DFT-HSE06 run on body-centered cubic Ba finished: volume = 67.0 Å³/atom [experimental value: volume 63.44 Å³/atom (300 K, diffraction)]
DFT-r2SCAN run on AlNdGe (I41md) finished: volume = 22.2 Å³/atom